Simulation summary

PET-OMat-S (machine-learned potential) gives FeNO$_{2}$Sr (P4/mmm, #123) (remark: without LO-TO splitting) a highest optical phonon frequency at Γ of 523 cm⁻¹.
GGA-PBE predicts that HfNiO$_{8}$Ta$_{2}$ (P2, #3) has a cell volume per atom of 12 Å³/atom.
GFN1-xTB (tight binding) predicts that α-N$_{4}$Si$_{3}$ (P31c, #159) (-0.75% (0001) biaxial strain) has a cell volume per atom of 11 Å³/atom. Experiment gives unstrained N4Si3 (P31c) a volume of 10.49 Å³/atom (diffraction).
vdW-DF-C09 gives Se (P3$_{2}$21, #154) (remark: doubtful) a direction-averaged hole mass m$_{h}$ (harmonic mean) of 1.697 m₀. In the lab, Se (trigonal, P3121) shows a hole mass of 1.4 m_e (density-of-states).
RPBE gives FeMnNi$_{6}$ (P4/mmm, #123) a net spin moment of 1.3 μB per atom.
GGA-PBEsol predicts that ScInGa2O6 (R3) (-3.6% uniaxial strain along [1-100], other dimensions held) has a total energy per atom referenced to zero strain of 15.99 meV/atom and a longitudinal stress in uniaxial tension (+) or compression (−) of -12.88 GPa.
GGA-PBEsol predicts that Fe2AsO5 (I41/amd) (on the lattice of Fe2PO5) has a maximum local spin moment of 3.610 Bohr magnetons.
PET-OMat-S (machine-learned potential) predicts that Al$_{2}$CuRh (P4/mmm, #123) has a cell volume per atom of 13 Å³/atom.
HSE06@PBE predicts that Al$_{5}$GaN$_{6}$ (P31m, #157) (under uniaxial strain of -3% in the [0001] direction) has a calculated band gap E$_{g}$ of 5.1 eV.
GGA-PBE predicts that AlGa$_{3}$O$_{6}$ (R3, #146) has a formation energy per atom of -2.1 eV/atom.
MACE-MPA-0 (machine-learned potential) predicts that InN$_{2}$Sc (Cm, #8) has a Hill shear modulus of 40.90 GPa and a modulus of elasticity (Hill average) of 109.3 GPa.
SCAN gives Cd$_{2}$HfO$_{6}$Zr (Fm-3m, #225) a calculated band gap E$_{g}$ of 0.0 eV.
SCAN gives alpha-HNaO (+4.5% biaxial strain parallel to (001), zero out-of-plane strain) a calculated E$_{g}$ (direct) of 3.269 eV.
SevenNet-l3i5 (machine-learned potential) gives CoGe$_{4}$Ni (R-3m, #166) a Hill shear modulus of 19.17 GPa, a modulus of elasticity (Hill average) of 54.38 GPa, an elastic constant C$_{11}$ of 137.7 GPa, an elastic constant C$_{12}$ of 98.84 GPa, an elastic constant C$_{13}$ of 97.16 GPa and an elastic constant C$_{33}$ of 142.5 GPa.
B3LYP predicts that Ge$_{8}$S$_{3}$Se$_{5}$ (C2/m, #12) has a calculated band gap E$_{g}$ of 0.3 eV.
vdW-DF predicts that Ba$_{2}$HfO$_{6}$Ti (P4/mmm, #123) (external pressure of 8 GPa) has a m$_{e}$* of 0.70 m₀.